DFT results

- Cr3Mn3Zn2C2 (space group P4mm): r²SCAN+rVV10 (remark: doubtful) volume per atom 12.3 Å³/atom
- Ge5SiN8 (space group F-43m): PET-OMat-S (machine-learned potential) volume per atom 9.9 Å³/atom
- Pb3SSe2 (space group Immm): PET-MAD-S 1.6 (machine-learned potential) volume per atom 28.6 Å³/atom
- RuNiGaAl (space group P4mm): LDA volume per atom 12.3 Å³/atom
- cubic PbHfO3 (space group Pm-3m): PBEsol volume per atom 14.0 Å³/atom [expt.: PbHfO3 (Pbam): volume 14.10 Å³/atom (100 K, diffraction)]
- tetragonal BaO2 (space group I4/mmm): vdW-DF-cx volume per atom 16.5 Å³/atom [expt.: volume 16.33 Å³/atom (diffraction)]
- HfTaC2 (space group P4/mmm): PET-MAD-S 1.6 (machine-learned potential) volume per atom 11.7 Å³/atom
- AlGaB4N6 (space group Pm), biaxial ε_∥ = -2%, (001) plane: PBEsol volume per atom 7.2 Å³/atom
- Zn2Ga2S5 (space group P-3m1): vdW-DF-C09 volume per atom 17.4 Å³/atom
- delta′-Ti2N (space group I4_1/amd), biaxial ε_∥ = -1.6%, (001) plane: GFN1-xTB (tight binding) volume per atom 12.1 Å³/atom [expt.: unstrained Ti2N (I41/amd): volume 12.58 Å³/atom (diffraction)]
- HfSnSe4 (space group Pmn21), at 20 GPa: PBE volume per atom 20.9 Å³/atom
- SnGe (space group Imm2), under uniaxial strain of +3.6% in the [010] direction: r²SCAN volume per atom 29.4 Å³/atom